Simulation summary

| Formula | Symmetry | System | lab value | Theory | Mean atomic volume [Å3/atom] |
|---|---|---|---|---|---|
| BaSrHf2O6 | R3m | - | - | DFT (LDA) | 13.7 |
| Ni3Pt3Fe2 | Pmm2 | +2.4% isotropic strain within the (001) plane | - | DFT-PBEsol | 13.0 |
| Fe3Si | Fm-3m | - | volume = 11.34 Å³/atom (diffraction) | DFT-PBE | 11.0 |
| ideal beta-cristobalite germanium oxide | - | -1% isotropic strain within the (110) plane | unstrained GeO2 (P42/mnm): volume = 9.21 Å³/atom (diffraction) | rigid-ion Morse (force field) | 20.6 |
| CuLaS2 | P21/c | at 16 GPa | CuLaS2 (P21/c) at ambient pressure: volume = 20.70 Å³/atom (diffraction) | PET-OMat-S+D3(BJ) (machine-learned potential) | 16.9 |
| TlBiSe2 | R-3m | - | - | PET-OMat-S (machine-learned potential) | 30.7 |
| SnGe2Si5 | P3m1 | +1.6% isotropic strain within the (0001) plane | - | revTPSS | 22.4 |
| Sc2GaAlO6 | P-6m2 | -2.25% uniaxial strain along [1-100] | - | SevenNet-l3i5 (machine-learned potential) | 10.9 |
| wurtzite zinc(II) sulfide | - | +1% isotropic strain within the (0001) plane | unstrained ZnS (P63mc): volume = 19.81 Å³/atom (diffraction) | PET-OMat-S (machine-learned potential) | 20.5 |
| In5P2Sb3 | R3m | - | - | PET-MAD-S 1.6+D3(BJ) (machine-learned potential) | 30.6 |
| MoN | P63/mmc | at 12 GPa | MoN (P63mc) at ambient pressure: volume = 10.01 Å³/atom (diffraction) | DFT-PBE | 9.8 |
| Pt3TeSe5 | Cm | - | - | PBE+D3(BJ) | 20.5 |
| lanthanum scandate (LaScO3) | P3m1 | - | LaScO3 (Pnma): volume = 13.31 Å³/atom (diffraction) | WC | 13.6 |
| Mo3Nb3Ti2 | Pmm2 | -1.2% isotropic strain within the (010) plane | - | DFT-r2SCAN | 16.5 |
| GeSnO3 | Amm2 | - | - | MACE-MPA-0 (machine-learned potential) | 13.9 |
| In5PAs3Sb | R3m | - | - | DFT-r2SCAN | 29.2 |
| Hg2SSe | P-4m2 | -0.5% uniaxial strain along [001] | - | PET-MAD-S 1.6 (machine-learned potential) | 27.9 |
| 4H-Ag | P63/mmc | +1.2% biaxial strain in the (0001) plane | unstrained Ag (P63/mmc): volume = 18.04 Å³/atom (diffraction) | GFN1-xTB (tight binding) | 19.1 |
| Li5PS4Cl2 | Amm2 | +1% isotropic strain within the (001) plane | - | DFT-PBE | 19.3 |
| SnRh2 | Pnma | ε_[010] = -1%, uniaxial | unstrained SnRh2 (Pnma): volume = 15.94 Å³/atom (diffraction) | DFT-r2SCAN | 15.8 |
| SrPd2Ge2 | I4/mmm | at 8 GPa | - | SevenNet-0 (machine-learned potential) | 18.8 |
| AlLuLa2O6 | C2/m | ε_[010] = -3.6%, uniaxial | - | DFT-PBEsol | 12.4 |
| Si2GeSn | P3m1 | - | - | DFT-r2SCAN | 24.2 |
| Al2GaInSb4 | Pmm2 | at 3 GPa | - | DFT-PBEsol | 28.8 |
| TiSiO4 | Pmc21 | - | - | DFT-PBEsol | 18.7 |
| hexagonal close-packed ruthenium metal | - | at 5 GPa | Ru (P63/mmc) at ambient pressure: volume = 13.57 Å³/atom (diffraction) | GFN1-xTB (tight binding) | 13.8 |
| cesium triiodide (CsI3) | I4/mmm | - | CsI3 (Pnma): volume = 47.45 Å³/atom (diffraction) | DFT-PBEsol | 40.9 |
| MoTiN | I41md | ε_[100] = +1.2%, uniaxial | - | DFT-PBEsol | 11.9 |
| Sb8Se3Te | P3m1 | - | - | r2SCAN+D3(BJ) | 28.8 |
| Ge2STe | P4/mmm | - | - | PET-OMAD-S (machine-learned potential) | 22.7 |
| lithium chloride (LiCl) | P63/mmc | - | LiCl (Fm-3m): volume = 17.00 Å³/atom (diffraction) | PET-OMAD-S (machine-learned potential) | 16.2 |
| MgNiZn | Imma | at 3 GPa | - | PET-OMat-S (machine-learned potential) | 14.2 |